Simulation summary

We ran PBEsol+DMFT on YRh$_{2}$GaGe (yttrium rhodium gallium germanide) (#129) and found that its largest paramagnetic-state d-shell local moment at long times is 0.018 μB, its instantaneous d-shell moment (maximum over sites) is 1.192 μB and its quasiparticle mass enhancement 1/Z is 1.044. When CsBiS$_{2}$ (cesium bismuth sulfide) (#160) (in the CsBiSe$_{2}$ lattice) is calculated with LDA, the C$_{33}$ is 57.81 GPa, the C$_{44}$ is 13.33 GPa, the Poisson's ratio ν$_{H}$ in the Hill approximation is 0.226, the longitudinal acoustic velocity (polycrystalline average) is 3.067 km s⁻¹, the polycrystalline shear wave velocity is 1.826 km s⁻¹ and the θ$_{D}$ from elastic constants is 189.0 K. We ran BEEF-vdW on AlAsIn$_{3}$P$_{3}$ (#38) and found that its average volume per atom is 25.9 Å3/atom. We ran GGA-PBEsol on HfCrNb2C4 (C2/m) (spins alternating (001) planes) and found that its density of states within about 0.4 eV of the Fermi energy is 0.445 states/eV per atom, its highest spin moment of any atom is 1.698 μB and its E − E(FM start) is 49.06 meV per Cr atom. When ordered Ga$_{0.75}$Al$_{0.25}$P (#8) is calculated with PBEsol+D3 (remark: doubtful: it includes the strain energy of another functional's geometry), the E$_{form}$ is -0.43 eV/atom. When Mn3Al5 (Cmmm) (+0.75% biaxial strain in the (001) plane) is calculated with PBEsol+DMFT, the largest paramagnetic-state d-shell local moment at long times is 2.357 μB and the instantaneous d-shell moment (maximum over sites) is 2.819 μB. When the Ru-Al compound RuAl$_{3}$ (#194) is calculated with r²SCAN, the spectral reflectance at 589 nm is 32.24 %, the real refractive index (589 nm) is 2.892, the extinction coefficient at 589 nm is 1.387, the real refractive index (193 nm) is 2.209 and the extinction coefficient at 193 nm is 3.325. When the La-Ga-Al-Sn compound La$_{2}$GaAl$_{2}$Sn (#187) is calculated with r²SCAN, the density of states within about 0.2 eV of the Fermi energy is 0.391 states/eV per atom. We ran PET-OMat-S (machine-learned potential) on the Ag-Au-In compound Ag$_{2}$AuIn (#123) and found that its E$_{form}$ is -0.11 eV/atom. We ran SevenNet-l3i5 (machine-learned potential) on Ba$_{2}$GaTaO$_{6}$ (barium gallium tantalum oxide) (#225) and found that its G$_{Hill}$ is 79.73 GPa, its aggregate Young's modulus Y (VRH) is 202.9 GPa, its Poisson's ratio ν$_{H}$ in the Hill approximation is 0.272, its longitudinal acoustic velocity (polycrystalline average) is 5.786 km s⁻¹, its polycrystalline shear wave velocity is 3.237 km s⁻¹ and its θ$_{D}$ from elastic constants is 449.9 K. We ran WC on the Ag-Zn compound AgZn$_{5}$ (#65) and found that its density of states within about 0.2 eV of the Fermi energy is 0.295 states/eV per atom. We ran mBEEF on CoNi (Pm-3m) and found that its magnetization M is 1.31 Bohr magnetons per atom. As measured, CoNi (Fm-3m) has a saturation moment per atom of 1.2 μB (extrapolated to 0 K and infinite field, magnetic induction). We ran r2SCAN+SOC on L12-ordered Fe$_{3}$Pt (uniaxially strained by +4.5% along [110]) (remark: doubtful: the cells may differ in a second way, such as a distortion that only some of them made, so their differences needn't come from the stated change) and found that its density of states within about 0.2 eV of the Fermi energy is 0.626 states/eV per atom. When C$_{12}$H$_{10}$Cl$_{2}$HgN$_{2}$O$_{4}$ (#2) (at 0.5 GPa) is calculated with rVV10 (remark: doubtful), the orientationally averaged effective hole mass (harmonic average) is 2.051 m_e. When LiHfRhGe (lithium hafnium rhodium germanide) (#216) is calculated with vdW-DF-C09, the bulk modulus is 149 GPa. We ran r²SCAN on HfZr$_{2}$TiN$_{4}$ (hafnium zirconium titanium nitride) (#5) and found that its theoretical E$_{g}$ is 0.00 eV. When Pb2CdSeTe2 (I4/mmm) is calculated with HSE06, the theoretical E$_{g}$ is 0.29 eV. When the Rh-Zn-Au-Bi compound Rh$_{2}$ZnAuBi$_{8}$ (#139) is calculated with PET-OMat-S (machine-learned potential), the G$_{Hill}$ is 12.82 GPa, the aggregate Young's modulus Y (VRH) is 35.96 GPa, the C$_{11}$ is 103.3 GPa, the C$_{12}$ is 45.61 GPa, the C$_{13}$ is 43.35 GPa and the C$_{33}$ is 84.25 GPa. We ran HSE06 on Al$_{2}$CoO$_{8}$S (#65) (under biaxial strain of +1.6% in the (001) plane, other dimensions fixed) and found that its magnetization M is 0.08 Bohr magnetons per atom. We ran LDA on ZnS (P3m1) and found that its theoretical E$_{g}$ is 1.95 eV. Experimentally, ZnS (phase not stated) has a band gap of 3.54 eV (298 K). We ran r²SCAN on the Sc-Ru-Pd compound Sc$_{5}$RuPd$_{4}$ (#123) and found that its unit cell dimension a is 3.261 angstrom, its lattice constant c is 16.47 angstrom, its crystallographic density D$_{x}$ is 7.123 g cm⁻³ and its mean nearest-neighbour distance is 2.816 angstrom. We ran HSE06 on W (Im-3m) and found that its average volume per atom is 15.8 Å3/atom. In experiments on it, the volume is 15.85 Å³/atom (298 K, diffraction). We ran r2SCAN+D3(BJ) on C$_{2}$H$_{4}$N$_{2}$Se$_{2}$ (#14) (at 0.5 GPa) and found that its m$_{e}$* is 1.19 m_e. We ran PBEsol+DMFT on FeTlO3 (R-3) (+2.25% [1-100]/[11-20] shear strain) and found that its largest paramagnetic-state d-shell local moment at long times is 2.824 μB and its instantaneous d-shell moment (maximum over sites) is 3.094 μB. We ran r²SCAN on the Mo-Pt compound MoPt$_{5}$ (#189) and found that its unit cell dimension a is 4.814 angstrom, its lattice constant c is 4.574 angstrom, its crystallographic density D$_{x}$ is 19.38 g cm⁻³ and its mean nearest-neighbour distance is 2.759 angstrom. We ran LDA on MnNi2Ga (P4/mmm) and found that its average volume per atom is 11.3 Å3/atom. We ran LDA on CsIrF$_{6}$ (cesium iridium fluoride) (#166) and found that its density of states within about 0.2 eV of the Fermi energy is 0.951 states/eV per atom, its spin polarisation near the Fermi level is -99.99 % and its highest spin moment of any atom is 0.861 μB. When AlIn$_{5}$N$_{4}$P$_{2}$ (#156) is calculated with OFR2, the density of states within about 0.4 eV of the Fermi energy is 0.092 states/eV per atom. When the Sr-Ca-Cu compound SrCa$_{2}$Cu$_{9}$ (#166) (under biaxial strain of -3% in the (0001) plane, other dimensions fixed) is calculated with GGA-PBEsol, the theoretical E$_{g}$ is 0.00 eV. We ran LDA on the Ir-Rh-Pt compound IrRh$_{3}$Pt$_{12}$ (#44) and found that its density of states within about 0.4 eV of the Fermi energy is 1.642 states/eV per atom. When SnO$_{2}$ (tin oxide) (#225) (in the PbO$_{2}$ lattice) is calculated with r2SCAN+D3(BJ), the mean nearest-neighbour distance is 2.301 angstrom and the mean Sn-site bond distance (CN = 8) is 2.301 angstrom. When the Fe-Rh-Al compound FeRh$_{2}$Al (#123) (120° spin spiral) is calculated with LDA, the magnetization M is 0.00 Bohr magnetons per atom.